| Compound | Space group | Case | Method | Remark | Result | measured |
|---|---|---|---|---|---|---|
| La8SnBi3Te4 | R-3m | neutral Te vacancy (site 2 of 2), 32-atom cell | HSEsol | - | density of states within about 0.4 eV of the Fermi level 0.377 states/eV per atom | - |
| rhombohedral K2TlGaF6 | R-3 | - | DFT-r2SCAN | - | calculated widest gap near the Fermi level 5.117 eV; calculated gap between filled and empty levels 5.117 eV | - |
| LaVO4 | P21/c | As substituting for V, 1 in 4 | DFT-r2SCAN | - | calculated widest gap near the Fermi level 3.985 eV; calculated gap between filled and empty levels 3.985 eV | LaVO4 (P21/c): optical gap = 3.4 eV (roughly, from a Tauc plot that assumes an indirect gap, at room temperature, by diffuse reflectance, on a polycrystal) |
| CdZn5SeTe5 | P3m1 | neutral O interstitial, 48-atom cell, from the pure elements | DFT-r2SCAN | - | defect formation energy -0.32 eV | - |
| orthorhombic YPdGe2 (001) surface | Cmcm | 8.5 Å film | DFT-r2SCAN | - | mean distance to the nearest neighbour 2.628 Å; distance between the film's outermost nuclei 6.483 Å; shortest distance between two atoms 2.446 Å | - |
| B2 PdAl | - | substitutional Ga impurity at the Al site (Ga_Al), 1 in 16 | r2SCAN+rVV10 | doubtful: it includes the strain energy of another functional's geometry | substitution energy 0.65 eV | - |
| trigonal SrRhO6At | P312 | neutral interstitial Sr (Sr_i), 27-atom cell, from the pure elements | DFT-r2SCAN | - | defect formation energy -3.01 eV | - |
| Co8Ge3Si5 | R3 | neutral Co-on-Ge antisite, 64-atom cell, from the pure elements | DFT-PBEsol | - | defect formation energy 1.22 eV | - |